First-principles data

Sn2SiGe3 (I-4m2); PET-OMat-S (machine-learned potential); shear modulus (Hill average): 33.54 GPa; Young's modulus (Hill average): 82.52 GPa; elastic constant C11: 100.8 GPa; elastic constant C12: 18.63 GPa; elastic constant C13: 34.69 GPa; elastic constant C33: 80.95 GPa
Sr2CaAg2 (P4/mbm), La substituting for Sr, 1 in 12; HSE06; density of states within about 0.4 eV of the Fermi level: 0.612 states/eV per atom
rubidium magnesium iridium chloride (RbMgIrCl6) (P312); r2SCAN (remark: doubtful); electron effective mass: 5.61 m_e
WRu2Zn intermetallic (P4/mmm), (110) surface, 4.3 Å film; r2SCAN+D3(BJ)-ATM; work function: 4.84 eV
Cd2In3AlO8 (R-3m), Sn substituting for In, 1 in 6; PBEsol; substitution energy: 0.13 eV
In2Ga3PAs4 (Imm2); PET-OMat-S+D3(BJ) (machine-learned potential); elastic Debye temperature: 280.4 K
Sc2PBi (P6_3/mmc); r2SCAN; volume: 22.6 Å³/atom
α-tellurium dioxide (P4_12_12); HSE06; calculated smallest direct gap: 4.111 eV [experiment: smallest direct gap = 3.79 eV (alpha-TeO2 (paratellurite), powder, diffuse reflectance spectroscopy)]
Mg12PdIn3 intermetallic (P4/mmm); r2SCAN; density of states within about 0.4 eV of the Fermi level: 0.363 states/eV per atom
Pb3CdS2Se2 (R3m); HSE06; calculated widest gap near the Fermi level: 1.040 eV; calculated gap between filled and empty levels: 1.040 eV
lead tin selenide (Pb3SnSe4) (C2/m), (010) surface, 4.3 Å film; r2SCAN; surface energy: 0.20 J/m2
A15 Nb3Rh, substitutional Zr impurity at the Nb site, 1 in 24; r2SCAN+SOC (remark: doubtful: it includes the strain energy of another functional's geometry); substitution energy: -0.03 eV
lanthanum lead oxide (La2PbO5) (Pbam); LDA (remark: doubtful); hole mass (harmonic mean over directions): 1.788 m_e
magnesium tantalum oxide (Mg3Ta6O11) (P-3m1), substitutional Br impurity at the O site (next to 4 Ta), 1 in 22; r2SCAN; lattice constant a: 6.151 Å; lattice constant c: 7.497 Å; mean distance from the doped site to its 4 nearest neighbours: 2.492 Å; change in volume per atom: 3.066 %
ZrIrCuAl intermetallic (F-43m); r2SCAN; volume: 15.5 Å³/atom
TiCu4 intermetallic (Pnma), (001) surface, 12.8 Å film; HSE06; work function: 4.71 eV
TiTaMoAl intermetallic (P4mm), (110) surface, 9.2 Å film; HSE06; calculated band gap: 0.00 eV
Pt3Ni2CuAl9 intermetallic (P3m1), substitutional Au impurity at the Pt site (site 1 of 3), 1 in 9; r2SCAN+rVV10+SOC; density of states within about 0.4 eV of the Fermi level: 0.190 states/eV per atom
PdCu5 (Cmmm), Zn substituting for Pd, 25% Zn; LDA (VWN); density of states within about 0.4 eV of the Fermi level: 0.300 states/eV per atom
Ga2BP3 (P3m1), (11-20) surface, 3.6 Å film; PET-OMat-S (machine-learned potential); surface energy: 0.42 J/m2
TiNb4 intermetallic (C2/m), (100) surface, 6.7 Å film; r2SCAN+rVV10; work function: 3.69 eV
CsRbH2BrCl3 (C2); PET-OMat-S (machine-learned potential); bulk modulus: 10 GPa
B20 PtAl, substitutional Ru impurity at the Al site, 1 in 16; SevenNet-l3i5 (machine-learned potential); substitution energy: 2.67 eV
barium gold indium oxide (Ba2AuInO4) (P4/mmm), substitutional Cd impurity at the In site, 1 in 4; r2SCAN+rVV10 (remark: doubtful: the moment doesn't fit the electron count, so bands are partly filled on this k-mesh); net spin moment of the cell: 0.778 μB; largest spin moment on one atom: 0.083 μB
barium platinum silicide (BaPt4Si4) (I4/m); MACE-MPA-0 (machine-learned potential); volume: 18.9 Å³/atom
Pt2Pd4GeSi2 (P1), neutral Ge-on-Si antisite defect (site 2 of 2), 27-atom cell; HSE06; density of states within about 0.4 eV of the Fermi level: 0.167 states/eV per atom
barium ytterbium nickel oxide (BaYb2NiO5), slab cut parallel to the (100) plane, about 7 Å thick; PBEsol (remark: doubtful: the cells may be in different spin or electronic states, so their differences needn't come from the stated change); magnetic moment: 0.11 μB/atom
HfGe6C7 (Imm2); PET-OMAD-S (machine-learned potential); bulk modulus: 169 GPa
Ba2SiO2S2 (P21/m), Cl substituting for S (5-fold site), 1 in 8; PBEsol+D3(BJ) (remark: doubtful: it includes the strain energy of another functional's geometry); substitution energy: 0.93 eV
CaPtH4 (Immm); HSE06; electron effective mass: 0.26 m_e
Cr4AgZnTe2Se6 (R3m); PBEsol; formation energy: -0.37 eV/atom
InGa6As6Sb (Cm), Sn substituting for Ga (site 5 of 6), 1 in 18; PBEsol (remark: doubtful); substitution energy: 1.01 eV